| Formula | Space group | System | Theory | Remark | Result | measured |
|---|---|---|---|---|---|---|
| Cr5Ge3C | P63/mcm | - | r2SCAN+rVV10 | - | net magnetic moment 0.99 μB per atom | - |
| Nb2Co3Ge | P63/mmc | - | r2SCAN+rVV10 | - | volume 13.5 Å³ per atom | - |
| Ga6Fe6Li | Immm | - | r2SCAN | - | shear modulus 72 GPa; Young's modulus 180 GPa | - |
| spinel cadmium chromite | - | (210) facet | r2SCAN | may be polar | surface energy 1.81 J/m² | - |
| Ni3CaP2 | C2/m | - | r2SCAN | - | volume 13.4 Å³ per atom | - |
| ScLi5O4 | Pbca | - | r2SCAN | - | formation energy -2.42 eV per atom | - |
| Li2BaMgP2O8 | P-3 | - | r2SCAN+U, scaled to measurement | - | energy of Mn²⁺'s emission from r2SCAN+U 2.06 eV | - |
| ZrTm4N5 | I4/m | - | r2SCAN | - | bulk modulus 205 GPa | - |
| Al3Ta5B | P63/mcm | - | r2SCAN | - | shear modulus 138 GPa; Young's modulus 336 GPa | - |
| lithium metathiogermanate | Cmc21 | - | r2SCAN | - | density 2.40 g/cm³; energy above competing phases 42 meV/atom; cohesive energy 3.64 eV/atom | - |
| ReRu11O48 | P1 | - | HSE06 | - | calculated band gap 2.09 eV | - |
| Rh7Ru5 | Amm2 | - | RPBE | on (100) | potential of zero charge in RPBE 0.23 V; double layer's capacitance in RPBE 16.7 μF/cm² | - |
| hexagonal lithium peroxide | - | - | HSE06 | - | calculated least direct gap 4.40 eV | optical gap 3.0 eV (powder, 295 K, UV/Vis diffuse reflectance) |
| Ru3Zr3Ge2B | P-62m | (21-31) facet | r2SCAN | - | surface energy 2.20 J/m² | - |
| aluminum arsenide | - | - | r2SCAN+rVV10 | - | binding energy of a hydrogen-like acceptor 76.4 meV; binding energy of a hydrogen-like donor 47.2 meV; orbital radius of a hydrogen-like donor 14.8 Å; static permittivity that screens a point charge 10.1 | - |
| AuLa3Cl3 | I4132 | - | r2SCAN+rVV10 | - | density 5.57 g/cm³; cohesive energy 4.77 eV/atom; states at Fermi level 0.85 per eV per atom | - |
| ZnNi3La4 | Pmm2 | - | r2SCAN | - | net magnetic moment 0.00 μB per atom | - |
| Nb5TiC4 | C2/m | (100) facet, sites: 1 | RPA, on RPBE's structures | - | adsorption energy of H in the RPA -1.03 eV | - |
| Ca2NCl | R-3m | - | HSE06 | - | formation energy -1.62 eV per atom | - |
| Fe4Al3Ge | P4/mmm | - | r2SCAN | - | net magnetic moment 0.00 μB per atom | - |
| CrY2SbO7 | Imma | neutral oxygen vacancy (V_{O}), under oxygen-rich conditions | HSE06 | - | formation energy 3.76 eV | - |
| Tl2CeAg2Te4 | C2/m | - | r2SCAN+rVV10 | - | shear modulus 15 GPa; Young's modulus 40 GPa | - |
| Al2HgSe2 | R-3m | - | rev-vdW-DF2 | - | calculated band gap 1.27 eV | - |
| orthorhombic perovskite PaNaO3 | - | - | HSE06 | - | calculated band gap 5.10 eV | - |